DFT results

CsRbSeTe (P3m1)
functional: DFT-PBEsol
average volume per atom: 43.0 Å³/atom

O3Sc2 (Pbca)
functional: rigid-ion Morse (force field)
average volume per atom: 11.6 Å³/atom
measured: O3Sc2 (Ia-3): volume = 11.92 Å³/atom (diffraction)

Al6NiTi (C2)
functional: MACE-MPA-0 (machine-learned potential)
average volume per atom: 14.8 Å³/atom

AsIn2P (Pm)
functional: GFN1-xTB (tight binding)
average volume per atom: 27.3 Å³/atom

HfTiSi2C4 (P3m1)
functional: DFT (r2SCAN)
average volume per atom: 12.4 Å³/atom

AlGa (R-3m), (0001) biaxial strain, ε = -1%
functional: DFT (r2SCAN)
remark: doubtful: the k-mesh, or the interpolation on it, may be too coarse
average volume per atom: 16.3 Å³/atom

AlBiHRb (P3m1)
functional: DFT-PBEsol
average volume per atom: 27.5 Å³/atom

Cl6KNaSr2 (R3)
functional: DFT (r2SCAN)
average volume per atom: 31.1 Å³/atom